DFT results

GW (G0W0 from PBEsol) run on clinopyroxene MgGeO3, Cd_Mg (site 1 of 2), 1 in 8 finished: theoretical maximum bandgap in the neighbourhood of the Fermi energy = 4.735 eV, theoretical HOMO-LUMO energy gap ΔEHL = 4.735 eV; vs lab value: undoped MgGeO3 (Pbca): optical gap = 5.68 eV (polycrystal, 295 K, diffuse reflectance)
HSE06 hybrid DFT run on ordered In0.75Al0.25P0.75As0.25 [Cm] finished: theoretical maximum bandgap in the neighbourhood of the Fermi energy = 1.703 eV, theoretical HOMO-LUMO energy gap ΔEHL = 1.703 eV